DFT results

compound; symmetry; system; observed; method; remark; work function [eV]
PdNiSi2 (010) surface; Pmn21; 5.4 Å slab; -; PBEsol; -; 5.0
HfTi2N3 (10-10) surface; P-3m1; 10.7 Å slab; -; PBE; -; 4.1
TaNbC (11-20) surface; P3m1; 6.3 Å slab; -; PBE; -; 3.5
CoNiSi4 (11-20) surface; R-3m; 7.5 Å slab; -; r²SCAN; -; 5.1
Ag2Ni3Sn2; Cm; (010) surface, 8.0 Å film; -; LDA; -; 4.8
Hf2NbN3 (001) surface; Immm; 14.2 Å slab; -; PBE; -; 3.1
ZrV2CN2 (11-20) surface; P3m1; 9.1 Å slab; -; r²SCAN; -; 3.3
HfSnS2Se2; Pm; ultrathin sheet, 2L; -; PBE+D3(BJ); doubtful; 6.0
WMoSi4 (010) surface; Cmmm; 7.9 Å slab; -; PBE; -; 4.4
RuCoSi2; -; film, in (001) orientation,, about 9 Å thick, with iridium in place of the outermost ruthenium; -; LDA; -; 4.9
GeSb2Se4; -; neutral Ge-on-Sb antisite (site 2 of 2) in a sheet, 28-atom cell; -; HSE06; doubtful; 5.4
Ag3Al (100) surface; Pmmn; 6.9 Å slab; -; r²SCAN; -; 4.6
Bi2Se3; -; Se-site Sb (3-fold site) in a sheet, 16.7% Sb doping; -; WC; doubtful; 5.2
WGeSi; -; film, in (001) orientation,, thickness ≈ 12 Å, indexed as {101} in the underlying tetragonal cell; -; PBE; -; 4.7
CuNiSeTe (11-20) surface; R3m; 7.3 Å slab; -; PBEsol; -; 4.8
PdSe2; Pa-3; (100) surface, 9.5 Å film; PdSe2 (puckered pentagonal layered, Pbca): work function 4.88 eV (film, 20 layers, Kelvin probe force microscopy); PBEsol; -; 4.8
PbSiCTe; -; neutral Pb-site vacancy in a sheet, 36-atom supercell; -; PW91; doubtful; 3.6
Lu2PBi (11-20) surface; R-3m; 6.0 Å slab; -; PBE; -; 4.0
HfZrS2Te2; Pm; ultrathin sheet, 2L; -; LDA; doubtful; 5.1
MgCuAs; P4/nmm; (001) surface, 6.3 Å film; -; RPBE; doubtful; 3.3
D022 VAl3; I4/mmm; (100) surface, 5.7 Å film; -; PBE; -; 4.4
Ta2VN3 (10-11) surface; P-62m; 7.2 Å slab; -; r²SCAN; -; 3.8
TiVSi4 (110) surface; F222; 4.1 Å slab; -; PBEsol; -; 4.0
Ni2CuSn (100) surface; Ama2; 8.5 Å slab; -; PBE; -; 4.6